Y5CuS4 in I4/m, temperature: 300 by Boltzmann equation in the hybrid HSE06 (remark: without scattering by electrons; metallic, and in good metals electrons carry most of the heat; the lattice part leaves out scattering by electrons, so may be too high) -> κ_l,avg (HSE06, T = 300 K) 22.91 W/m·K, lattice thermal conductivity along the least conductive direction at room temperature (BTE, HSE06) 21.92 W/m·K, lattice thermal conductivity anisotropy ratio κ_max/κ_min at room temperature (BTE, HSE06) 1.14
CuGeAsSe in Pmn21, #31, temperature: 300 by Boltzmann equation in the hybrid HSE06 (remark: without scattering by electrons) -> κ_l,avg (HSE06, T = 300 K) 8.29 W/m·K, lattice thermal conductivity along the least conductive direction at room temperature (BTE, HSE06) 7.02 W/m·K, lattice thermal conductivity anisotropy ratio κ_max/κ_min at room temperature (BTE, HSE06) 1.35
Mg5SeS4 in R-3m, #166, temperature: 300 by Boltzmann equation in the hybrid HSE06 -> κ_l,avg (HSE06, T = 300 K) 5.7 W/m·K, lattice thermal conductivity along the least conductive direction at room temperature (BTE, HSE06) 4.61 W/m·K, lattice thermal conductivity anisotropy ratio κ_max/κ_min at room temperature (BTE, HSE06) 1.35, average phonon broadening relative to mode frequency at room temperature from the BTE with the HSE06 hybrid functional 1.85 %, coherence fraction κ_C/κ_L at room temperature (HSE06, BTE) 9.09 %
GaCdAgTe3 in C222, #21, temperature: 300 by Boltzmann equation in the hybrid HSE06 -> κ_l,avg (HSE06, T = 300 K) 2.1 W/m·K, lattice thermal conductivity along the least conductive direction at room temperature (BTE, HSE06) 1.94 W/m·K, lattice thermal conductivity anisotropy ratio κ_max/κ_min at room temperature (BTE, HSE06) 1.15, average phonon broadening relative to mode frequency at room temperature from the BTE with the HSE06 hybrid functional 2.73 %, coherence fraction κ_C/κ_L at room temperature (HSE06, BTE) 5.36 %
CoLaN3 in P21/c, #14, temperature: 300 by Boltzmann equation in the hybrid HSE06 (remark: without scattering by spins) -> κ_l,avg (HSE06, T = 300 K) 2.83 W/m·K, lattice thermal conductivity along the least conductive direction at room temperature (BTE, HSE06) 2.17 W/m·K, lattice thermal conductivity anisotropy ratio κ_max/κ_min at room temperature (BTE, HSE06) 1.91
BaTi2Nb2O6 in I4/mmm, temperature: 300 by Boltzmann equation in the hybrid HSE06 (remark: without scattering by electrons; metallic, and in good metals electrons carry most of the heat; the lattice part leaves out scattering by electrons, so may be too high) -> κ_l,avg (HSE06, T = 300 K) 6.4 W/m·K, lattice thermal conductivity along the least conductive direction at room temperature (BTE, HSE06) 4.84 W/m·K, lattice thermal conductivity anisotropy ratio κ_max/κ_min at room temperature (BTE, HSE06) 1.48
VMg4O5 in R-3m, #166, temperature: 300 by Boltzmann equation in the hybrid HSE06 (remark: without scattering by spins) -> κ_l,avg (HSE06, T = 300 K) 24.73 W/m·K, lattice thermal conductivity along the least conductive direction at room temperature (BTE, HSE06) 16.78 W/m·K, lattice thermal conductivity anisotropy ratio κ_max/κ_min at room temperature (BTE, HSE06) 1.71
ZnCd2Se2S in Cm, #8, temperature: 300 by Boltzmann equation in the hybrid HSE06 -> κ_l,avg (HSE06, T = 300 K) 7.85 W/m·K, lattice thermal conductivity along the least conductive direction at room temperature (BTE, HSE06) 7.12 W/m·K, lattice thermal conductivity anisotropy ratio κ_max/κ_min at room temperature (BTE, HSE06) 1.17, average phonon broadening relative to mode frequency at room temperature from the BTE with the HSE06 hybrid functional 1.66 %, coherence fraction κ_C/κ_L at room temperature (HSE06, BTE) 0.94 %
FeCu2Na3O6 in C2/m, #12, temperature: 300 by Boltzmann equation in the hybrid HSE06 (remark: without scattering by spins, k-mesh untested) -> κ_l,avg (HSE06, T = 300 K) 12.44 W/m·K, lattice thermal conductivity along the least conductive direction at room temperature (BTE, HSE06) 7.99 W/m·K, lattice thermal conductivity anisotropy ratio κ_max/κ_min at room temperature (BTE, HSE06) 1.98
Li2Ga7 in R3m, temperature: 300 by Boltzmann equation in the hybrid HSE06 (remark: k-mesh untested) -> κ_l,avg (HSE06, T = 300 K) 1.41 W/m·K, lattice thermal conductivity along the least conductive direction at room temperature (BTE, HSE06) 1.40 W/m·K, lattice thermal conductivity anisotropy ratio κ_max/κ_min at room temperature (BTE, HSE06) 1.01
chalcopyrite silver gallium selenide, temperature: 300 by Boltzmann equation in the hybrid HSE06 -> κ_l,avg (HSE06, T = 300 K) 1.2 W/m·K, lattice thermal conductivity along the least conductive direction at room temperature (BTE, HSE06) 1.17 W/m·K, lattice thermal conductivity anisotropy ratio κ_max/κ_min at room temperature (BTE, HSE06) 1.04, average phonon broadening relative to mode frequency at room temperature from the BTE with the HSE06 hybrid functional 3.97 %, coherence fraction κ_C/κ_L at room temperature (HSE06, BTE) 9.31 % [experiment: thermal conductivity 1.1 W/(m K) (295 K, earlier value)]
Cu2Mg(PO4)2 in P-1, temperature: 300 by Boltzmann equation in the hybrid HSE06 (remark: without scattering by spins) -> κ_l,avg (HSE06, T = 300 K) 2.74 W/m·K, lattice thermal conductivity along the least conductive direction at room temperature (BTE, HSE06) 1.73 W/m·K, lattice thermal conductivity anisotropy ratio κ_max/κ_min at room temperature (BTE, HSE06) 2.32
Nb3N2 in Immm, #71, temperature: 300 by Boltzmann equation in the hybrid HSE06 (remark: without scattering by electrons; metallic, and in good metals electrons carry most of the heat; the lattice part leaves out scattering by electrons, so may be too high) -> κ_l,avg (HSE06, T = 300 K) 26.0 W/m·K, lattice thermal conductivity along the least conductive direction at room temperature (BTE, HSE06) 18.34 W/m·K, lattice thermal conductivity anisotropy ratio κ_max/κ_min at room temperature (BTE, HSE06) 1.77
ScInS3 in Fddd, temperature: 300 by Boltzmann equation in the hybrid HSE06 -> κ_l,avg (HSE06, T = 300 K) 1.25 W/m·K, lattice thermal conductivity along the least conductive direction at room temperature (BTE, HSE06) 1.01 W/m·K, lattice thermal conductivity anisotropy ratio κ_max/κ_min at room temperature (BTE, HSE06) 1.46, average phonon broadening relative to mode frequency at room temperature from the BTE with the HSE06 hybrid functional 5.56 %, coherence fraction κ_C/κ_L at room temperature (HSE06, BTE) 28.92 %
AlCdCuTe3 in C222, #21, temperature: 300 by Boltzmann equation in the hybrid HSE06 -> κ_l,avg (HSE06, T = 300 K) 4.4 W/m·K, lattice thermal conductivity along the least conductive direction at room temperature (BTE, HSE06) 3.82 W/m·K, lattice thermal conductivity anisotropy ratio κ_max/κ_min at room temperature (BTE, HSE06) 1.24, average phonon broadening relative to mode frequency at room temperature from the BTE with the HSE06 hybrid functional 1.30 %, coherence fraction κ_C/κ_L at room temperature (HSE06, BTE) 3.00 %
CrInTeO6 in P321, #150, temperature: 300 by Boltzmann equation in the hybrid HSE06 (remark: without scattering by spins) -> κ_l,avg (HSE06, T = 300 K) 13.57 W/m·K, lattice thermal conductivity along the least conductive direction at room temperature (BTE, HSE06) 13.40 W/m·K, lattice thermal conductivity anisotropy ratio κ_max/κ_min at room temperature (BTE, HSE06) 1.02